{"formula": "CdTaF7", "sg": "Imma", "xc": "DFT (r2SCAN)", "energy of formation [eV/atom]": -3.13}
{"formula": "MoSe2", "sg": "P-62c", "experimental value": "MoSe2 (P63/mmc): formation enthalpy = -234.2 kJ/mol (powder, 298.15 K, fluorine-combustion calorimetry)", "xc": "optB86b-vdW", "energy of formation [eV/atom]": -0.67}
{"formula": "Zr(HPO3)2", "sg": "P-3m1", "xc": "r2SCAN+rVV10", "energy of formation [eV/atom]": -2.33}
{"formula": "Rh4RaGe3", "sg": "P4/mmm, no. 123", "xc": "DFT (r2SCAN)", "energy of formation [eV/atom]": -0.62}